According to an independent-particle absorption spectrum (r2SCAN, shifted to HSE06's gap), ZnInPS [R3m, rhombohedral] (gap: HSE06, wavelength: 589, thickness: 500) has a calculated absorption onset relative to the band gap of 0.15 eV, a n(589 nm) of 2.88 and a refractive-index anisotropy at 589 nm of 0.061.
At the an independent-particle absorption spectrum (r2SCAN, shifted to HSE06's gap) level, Bi12FeTa3O28 [P1, triclinic] (gap: HSE06, wavelength: 589, thickness: 500) shows a calculated absorption onset relative to the band gap of 0.16 eV, a n(589 nm) of 2.49 and a refractive-index anisotropy at 589 nm of 0.051.
According to an independent-particle absorption spectrum (r2SCAN, shifted to HSE06's gap), KInO2 [R-3m] (gap: HSE06, wavelength: 589, thickness: 500) has a calculated absorption onset relative to the band gap of 0.39 eV, a n(589 nm) of 1.90 and a refractive-index anisotropy at 589 nm of 0.081.
At the an independent-particle absorption spectrum (r2SCAN+rVV10, shifted to HSE06's gap) level, barite-type barium selenate (gap: HSE06, wavelength: 589, thickness: 500) shows a calculated absorption onset relative to the band gap of 0.56 eV, a n(589 nm) of 1.77 and a refractive-index anisotropy at 589 nm of 0.037.
According to an independent-particle absorption spectrum (r2SCAN, shifted to G0W0's gap), behierite (tantalum borate) (gap: G0W0, wavelength: 589, thickness: 500) has a calculated absorption onset relative to the band gap of 0.17 eV, a n(589 nm) of 2.10 and a refractive-index anisotropy at 589 nm of 0.063.
At the an independent-particle absorption spectrum (r2SCAN, shifted to HSE06's gap) level, barium antimonate (BaSb2O6) [P-31m, trigonal] (gap: HSE06, wavelength: 589, thickness: 500) shows a calculated absorption onset relative to the band gap of 0.50 eV, a n(589 nm) of 1.80 and a refractive-index anisotropy at 589 nm of 0.031.
At the an independent-particle absorption spectrum (r2SCAN, shifted to HSE06's gap) level, Cs2Ag2ZrTe4 [C222, orthorhombic] (gap: HSE06, wavelength: 589, thickness: 500) shows a calculated absorption onset relative to the band gap of 0.63 eV, a n(589 nm) of 2.86 and a refractive-index anisotropy at 589 nm of 0.052.
At the an independent-particle absorption spectrum (r2SCAN+rVV10, shifted to HSE06's gap) level, thallium indium disulfide-III (gap: HSE06, wavelength: 589, thickness: 500) shows a calculated absorption onset relative to the band gap of 1.23 eV, a n(589 nm) of 3.38 and a refractive-index anisotropy at 589 nm of 0.575. As measured, TlInS2 (C2/c) has a refractive index of 2.7 (at 700 nm, in the basal plane, 300 K, reflection and transmission).
At the an independent-particle absorption spectrum (r2SCAN, shifted to HSE06's gap) level, ZnGa2SiAs4 [I-42m, tetragonal] (gap: HSE06, wavelength: 589, thickness: 500) shows a calculated absorption onset relative to the band gap of 0.09 eV, a n(589 nm) of 3.75 and a refractive-index anisotropy at 589 nm of 0.047.
At the r2SCAN level, Cu2Al2Se3S [C2, monoclinic] (gap: own, wavelength: 589, thickness: 500) shows a calculated absorption onset relative to the band gap of 0.15 eV, a calculated Kane energy parameter of the lowest vertical band-to-band transition of 1.48 eV, a n(589 nm) of 2.53 and a refractive-index anisotropy at 589 nm of 0.038.
At the r2SCAN+U level, O3-sodium chromite (gap: own, wavelength: 589, thickness: 500) shows a calculated absorption onset relative to the band gap of 0.30 eV, a calculated Kane energy parameter of the lowest vertical band-to-band transition of 0.02 eV, a n(589 nm) of 2.14 and a refractive-index anisotropy at 589 nm of 0.222.
According to r2SCAN, Mg7CdZn8Si16As32 [I-4] (gap: own, wavelength: 589, thickness: 500) has a calculated absorption onset relative to the band gap of 0.28 eV, a calculated Kane energy parameter of the lowest vertical band-to-band transition of 0.00 eV, a n(589 nm) of 3.53 and a refractive-index anisotropy at 589 nm of 0.099.
According to an independent-particle absorption spectrum (r2SCAN, shifted to HSE06's gap), wurtz-stannite Cu2MgSiS4 (gap: HSE06, wavelength: 589, thickness: 500) has a calculated absorption onset relative to the band gap of 0.25 eV, a n(589 nm) of 2.50 and a refractive-index anisotropy at 589 nm of 0.070.
At the an independent-particle absorption spectrum (r2SCAN, shifted to HSE06's gap) level, ScSbTe3 [R3m, rhombohedral] (gap: HSE06, wavelength: 589, thickness: 500) shows a calculated absorption onset relative to the band gap of 0.08 eV, a n(589 nm) of 4.70 and a refractive-index anisotropy at 589 nm of 0.234.
At the an independent-particle absorption spectrum (r2SCAN+rVV10, shifted to HSE06's gap) level, trechmannite (AgAsS2) (gap: HSE06, wavelength: 589, thickness: 500) shows a calculated absorption onset relative to the band gap of 0.22 eV, a n(589 nm) of 3.17 and a refractive-index anisotropy at 589 nm of 0.447. Experimentally, AgAsS2 (R-3) has a refractive index of 2.6 (trechmannite, at 671 nm, lithium light) and a size of the birefringence of 0.05 (trechmannite, at 589 nm).
According to an independent-particle absorption spectrum (r2SCAN, shifted to HSE06's gap), yttrium orthovanadate (YVO4) [I4_1/amd, tetragonal] (gap: HSE06, wavelength: 589, thickness: 500) has a calculated absorption onset relative to the band gap of 0.36 eV, a n(589 nm) of 2.08 and a refractive-index anisotropy at 589 nm of 0.182. As measured, YVO4 (I41/amd) has a refractive index of 1.98 (zircon type, at 589 nm, synthetic) and a size of the birefringence of 0.2268 (single crystal, at 589 nm, positive uniaxial).